Ag3VS3Se (R3m, rhombohedral), substitutional magnesium on the silver site, 1 in 12
functional: r2SCAN+rVV10
total magnetic moment per cell: 1 μ_B
maximum local spin moment: 0.858 μ_B

TiRuP (P31m)
functional: r2SCAN+D3(BJ)-ATM
DOS within ~0.4 eV of EF: 0.605 states/eV per atom

lithium monophosphide (P21/c, monoclinic)
functional: r2SCAN meta-GGA
calculated band gap: 1.10 eV

RuIr4 intermetallic (R-3m, rhombohedral), (10-11) surface plane, 9.3 Å film
functional: DFT (PBEsol)
WF: 5.31 eV

sodium niobate (R3c, rhombohedral)
functional: r2SCAN meta-GGA
volumetric mass density: 4.547 g/cm³
lattice constant a: 5.488 Å
lattice parameter c: 13.77 Å
mean separation ⟨d⟩ between niobium and its 6 closest neighbors: 2.002 Å
experimental value: a = 5.486, c = 13.73 Å (84 K, diffraction); NaNbO3 (orthorhombic, Pbcm): density = 4.55 g/cm³

ordered Zr0.75Ti0.25Te2, substitutional chlorine on the tellurium site (next to 1 Ti and 2 Zr) in a sheet, 1 in 24
functional: r2SCAN meta-GGA
WF: 4.85 eV

AlSCl (P21/m, monoclinic), substitutional silicon on the aluminum site, 1 in 8
functional: DFT-LDA
total magnetic moment per cell: 0.996 μ_B
maximum local spin moment: 0.210 μ_B

Sr3Ca4 intermetallic (I4/mmm, tetragonal), neutral strontium vacancy (next to 6 Ca and 8 Sr), 35-atom cell
functional: HSE06 hybrid DFT
DOS within ~0.4 eV of EF: 1.076 states/eV per atom

Cd2HgTe3 (Cc)
functional: r2SCAN meta-GGA
calculated band gap: 0.57 eV

Ni2CuAl4 intermetallic (R-3m, rhombohedral), (11-20) surface plane, 6.1 Å film
functional: HSE06 hybrid DFT
remark: doubtful: it includes the strain energy of another functional's geometry
surface energy: 1.56 J m-2

K3ScTa2O9 (P-3m1), neutral O vacancy (next to 2 Ta), 30-atom cell
functional: r2SCAN meta-GGA
average nearest-neighbor outward relaxation at the defect site: 0.267 Å
maximum atomic displacement in the host lattice: 0.268 Å

ZrTiNi2Ge2 (R3m), La substituting for Zr, 1 in 4
functional: HSE06 hybrid DFT
calculated widest DOS gap near the Fermi level EF: 0.638 eV
calculated energy gap between occupied and unoccupied states: 0.000 eV

ordered Rb0.5K0.5Br0.5I0.5 (P4/mmm, tetragonal), (110) surface plane, 6.9 Å film
functional: DFT-LDA
E_vac − E_CBM: 2.07 eV

HfAu5 (Cmmm), (100) surface, 13.0 Å film
functional: r2SCAN meta-GGA
WF: 4.85 eV

V7Sn intermetallic (I4/mmm, tetragonal), (100) surface plane, 4.3 Å film
functional: DFT (PBEsol)
surface energy: 2.26 J m-2

Mg2Cr3GaS8 (R-3m)
functional: HSE06 hybrid DFT
remark: not the ground state
calculated widest DOS gap near the Fermi level EF: 1.934 eV
calculated energy gap between occupied and unoccupied states: 1.934 eV
maximum local spin moment: 3.059 μ_B

copper iridium sulfide CuIrS2 (R-3m, rhombohedral), (11-20) surface plane, 7.1 Å film
functional: optB86b-vdW
ionisation energy: 5.33 eV

ordered K2CuAs0.5Sb0.5 (Amm2, orthorhombic), neutral arsenic antisite on the copper site, 32-atom cell, from the pure elements
functional: r2SCAN meta-GGA
E_form: 0.08 eV

CaAuIn (Pnma), (100) surface, 10.9 Å film
functional: HSE06 hybrid DFT
WF: 2.76 eV

iron digermanide (P42/mnm, tetragonal), neutral carbon in an interstitial position, 24-atom cell
functional: DFT (PBEsol)
remark: doubtful: the moment doesn't fit the electron count, so bands are partly filled on this k-mesh
calculated energy gap between occupied and unoccupied states: 0.000 eV

WFe4Zn intermetallic (F-43m, cubic), neutral iron antisite on the zinc site, 24-atom cell
functional: r2SCAN meta-GGA
average nearest-neighbor outward relaxation at the defect site: 0.001 Å
maximum atomic displacement in the host lattice: 0.021 Å

Nb4W3 intermetallic (P1, triclinic), neutral tungsten vacancy (next to 9 Nb and 5 W), 35-atom cell
functional: HSE12
DOS within ~0.4 eV of EF: 0.638 states/eV per atom

calcium palladium arsenide CaPd6As4 (P-6m2, hexagonal), substitutional silicon on the arsenic site (9-fold site), 1 in 12
functional: vdW-DF3-opt2
substitutional energy: -1.03 eV

Ca2CdAsSb (Cmc21, orthorhombic)
functional: TASK
average electron effective mass: 0.22 m0

cobalt nickel germanide CoNiGe (P-62m, hexagonal), (10-10) surface plane, 22.8 Å film
functional: HSE06 hybrid DFT
net spin moment: 0.54 μB per atom

16H polytype of cadmium iodide (P63mc, hexagonal)
functional: r2SCAN+D3(BJ)
volume: 36.2 Å³/atom
experimental value: volume = 35.47 Å³/atom (diffraction)

ordered In0.25Ga0.75Sb (Pmm2, orthorhombic), neutral indium antisite on the gallium site (site 1 of 2), 32-atom cell, from the pure elements
functional: r2SCAN meta-GGA
E_form: 0.09 eV

potassium scandium fluoride K3ScF6 (C2/m, monoclinic)
functional: HSE06 hybrid DFT
remark: doubtful
direction-averaged hole mass mh (harmonic mean): 7.314 m0

indium aluminum antimonide In2AlSb3 (Pmmn, orthorhombic)
functional: r2SCAN meta-GGA
DOS within ~0.4 eV of EF: 0.315 states/eV per atom

B2 VRu, substitutional molybdenum on the ruthenium site, 1 in 16
functional: SOGGA11
remark: doubtful: it includes the strain energy of another functional's geometry
substitutional energy: -0.54 eV

cadmium zinc mercury telluride Cd4ZnHgTe6 (P1, triclinic)
functional: N12-SX
remark: doubtful: it includes the strain energy of another functional's geometry
mixing energy relative to Cd2HgTe3 and Cd2ZnTe3 in the Cc structure: 2.036 meV per atom

Ta2Ru intermetallic (P-3m1, trigonal)
functional: HISS
DOS within ~0.4 eV of EF: 0.248 states/eV per atom